Substitutional Ge (GeAl) in aluminum (I4/mmm, #139) (site fraction 1/36) was studied in r²SCAN, where its lattice parameter a equals 2.829 Å, its cell parameter along the c axis equals 3.989 Å, its average distance from the dopant site to its 12 nearest neighbors equals 2.841 Å and its relative change in volume per atom equals 0.329 %. Within HSE03, substitutional Cd on the Al site (CdAl) (site 1 of 3) in ordered Sc0.25Al0.75N (P3m1, #156) (site fraction 1/12) is found to have a theoretical largest energy gap near the Fermi level of 2.721 eV, a theoretical energy of the lowest unoccupied state relative to the highest occupied state of 0.000 eV and a max. atomic spin moment m_s of 0.233 Bohr magnetons. A neutral Al-site vacancy (VAl) (site 1 of 2) in Al1 As3 Ga2 (P3m1, #156) (36-atom cell, μ_i = μ_i(pure element)) was studied in PET-MAD-S 1.6 (machine-learned potential), where its E_f equals 4.27 eV. Within PET-OMat-S (machine-learned potential), neutral antisite Pt on the Mo sublattice (PtMo) in Mo1 Pt2 (Immm, #71) (supercell of 27 atoms, under platinum-rich conditions) is found to have an E_f of -0.31 eV. the Ga1 In1 Mg1 O4 (11-20) surface (R3m, #160) (5.1-Å-thick slab) was studied in PBE, where its theoretical minimum direct band gap equals 1.476 eV. Within MACE-MPA-0 (machine-learned potential), Ba1 Cd1 O2 (P4/mmm, #123) is found to have an average volume per atom of 18.0 Å^3/atom. When Ba1 Cd1 O2 (Pnma) is measured, the volume is 16.86 Å³/atom (diffraction). Neutral antisite Si on the Mn sublattice (SiMn) in Ca1 Mn1 Si1 (P4/nmm, #129) (cell size N_atoms = 24) was studied in PBE, where its average outward relaxation of the first-neighbor shell around the defect equals 0.155 Å and its max. displacement of host atoms equals 0.180 Å. Within PBEsol, a neutral Co-on-Ni antisite in CoNiSi4 (P4/mmm) (24-atom cell) is found to have an average outward relaxation of the first-neighbor shell around the defect of -0.026 Å and a max. displacement of host atoms of 0.026 Å. Within PBEsol, substitutional Zr on the Hf site (ZrHf) (3-fold site) in Hf1 Mo1 N2 (P-6, #174) (x_Zr = 11.1%) is found to have a N(E) within ~0.4 eV of E_F of 0.196 states/eV per atom. Within PBEsol+U, the S2 Se1 Zn3 (010) surface (Imm2, #44) (11.6-Å-thick slab) (remark: doubtful: it includes the strain energy of another functional's geometry) is found to have a surface energy σ of 0.57 J m⁻². the ordered Ge0.5Si0.5O2 (001) surface (P-421m, #113) (11.1-Å-thick slab) was studied in SevenNet-0+D3(BJ) (machine-learned potential), where its surface energy σ equals 2.67 J m⁻². A (11-20) film of C2 Cr1 Nb1 (≈7-Å-thick layer, indices in the ordered crystal's lattice basis) was studied in revPBE (remark: doubtful), where its WF equals 3.69 eV. Substitutional In on the Cd site (InCd) in Cd1 I1 P1 Sr1 (Pmm2, #25) (site fraction 1/8) was studied in PBEsol (remark: doubtful), where its ΔE_sub equals 0.57 eV. Ga8P7As (F-43m) was studied in PBE, where its lattice parameter a equals 11.07 Å. Substitutional C (CNi) in nickel (Fm-3m, #225) (site fraction 1/27) was studied in PBE, where its lattice parameter a equals 3.527 Å, its average distance from the dopant site to its 12 nearest neighbors equals 2.553 Å and its relative change in volume per atom equals 0.694 %. Within PBEsol, the CuPt-ordered Ga0.5Al0.5As (11-20) surface (R3m, #160) (12.0-Å-thick slab) is found to have an E_vac − E_CBM of 4.28 eV. Neutral antisite P on the In sublattice (PIn) (next to 3 As and 1 P) in Al1 As1 In2 P2 (P3m1, #156) (cell size N_atoms = 24) was studied in r²SCAN, where its theoretical energy of the lowest unoccupied state relative to the highest occupied state equals 0.074 eV. A neutral Ge vacancy (site 1 of 2) in Ge3Si5 (Amm2) (32-atom cell, Ge-rich) was studied in PBEsol (remark: doubtful), where its E_f equals 3.19 eV. Substitutional Al on the Sn site (AlSn) (site 3 of 3) in Hf1 S7 Se1 Sn3 (Pm, #6) (site fraction 1/6) was studied in PET-MAD-S 1.6+D3(BJ) (machine-learned potential), where its ΔE_sub equals -0.73 eV. the O6 Te1 Tl6 (0001) surface (R-3, #148) (3.7-Å-thick slab) was studied in PBE, where its E_vac − E_CBM equals 1.97 eV. Within r2SCANh, substitutional Ti on the Ta site (TiTa) in silver tantalate (R-3c, #167) (site fraction 1/8) is found to have a theoretical largest energy gap near the Fermi level of 2.584 eV, a theoretical energy of the lowest unoccupied state relative to the highest occupied state of 0.000 eV, a net μ_spin per cell of 1 Bohr magnetons and a max. atomic spin moment m_s of 0.076 Bohr magnetons. Within PBEsol, C1 Ge4 Si5 (R3m, #160) is found to have a softest optical mode frequency at q = 0 (negative if unstable) of 60.16 cm⁻¹. the Ag1 P1 S3 (110) surface (C2/m, #12) (22.6-Å-thick slab) was studied in vdW-DF-cx, where its E_vac − E_CBM equals 4.11 eV. Ag1 Na1 O6 Rb2 Ti2 (C2, #5) was studied in MACE-MPA-0 (machine-learned potential), where its bulk modulus B equals 59 GPa. Within r²SCAN, a neutral Co vacancy in Co2ZrSi2 (Fmmm) (under -1% of biaxial strain in the (110) plane (on the ordered crystal's own axes), 25-atom cell, from the pure elements) (remark: doubtful: it includes the strain energy of another functional's geometry) is found to have an E_f of 1.44 eV. Bi2 Mn1 Te4 (R-3m, #166) was studied in LDA (remark: doubtful: it includes the strain energy of another functional's geometry), where its formation energy from the elements equals -0.12 eV/atom. Within r²SCAN, Bi2 Ge1 Se2 Te2 (R-3m, #166) (remark: doubtful) is found to have a N(E) within ~0.2 eV of E_F of 0.109 states/eV per atom. Within PBE, Cs2TiCl4Br2 (Imm2) (remark: doubtful: it includes the strain energy of another functional's geometry) is found to have a formation energy from the elements of -1.80 eV/atom. Within LDA, a neutral Ta-site vacancy (VTa) in C2 Hf1 Ta1 (R-3m, #166) (cell size N_atoms = 28) is found to have an average outward relaxation of the first-neighbor shell around the defect of 0.094 Å and a max. displacement of host atoms of 0.102 Å. Ag substituting for Sr in cubic SrF2 (Fm-3m) (1 in 8) was studied in mBJ, where its net μ_spin per cell equals 1 Bohr magnetons and its max. atomic spin moment m_s equals 0.710 Bohr magnetons. Mg substituting for Ga (site 2 of 2) in ScGa2AlO6 (R3) (1 in 8) was studied in optB88-vdW (remark: doubtful: it includes the strain energy of another functional's geometry), where its ΔE_sub equals -0.15 eV. Within PBEsol+D3(BJ), the Al2 As3 In1 (010) surface (Imm2, #44) (18.7-Å-thick slab) is found to have an E_vac − E_CBM of 4.35 eV.